First-principles data

| Formula | Space group | System | experiment | Functional | Remark | Result |
|---|---|---|---|---|---|---|
| Au2ClI | Amm2 | - | - | DFT (LDA) | - | calculated band gap 0.00 eV |
| BaZrGa6 | P4/mmm | - | - | PET-OMat-S (machine-learned potential) | without LO-TO splitting | maximum zone-center phonon frequency (no LO-TO splitting) 174 1/cm |
| TiIr3O8 | Cmmm | +2% uniaxial strain along [001], other dimensions held | - | DFT (PBEsol) | doubtful | elastic strain energy 6.606 meV per atom |
| cubic TbH2 | - | -2.25% (111) biaxial strain | unstrained TbH2 (Fm-3m): a = 5.246 Å; unstrained TbH2 (fluorite, Fm-3m): density 7.4 g/cm³ | DFT (PBEsol) | not the ground state | lattice parameter a 5.118 angstrom; crystal density 7.978 g cm⁻³; mean nearest-neighbour distance 2.212 angstrom; shortest center-to-vertex distance in the Tb coordination polyhedron 2.212 angstrom; first-shell Tb bond distance (max.) 2.231 angstrom; ε⊥ (normal to the (111) plane) 0.902 % |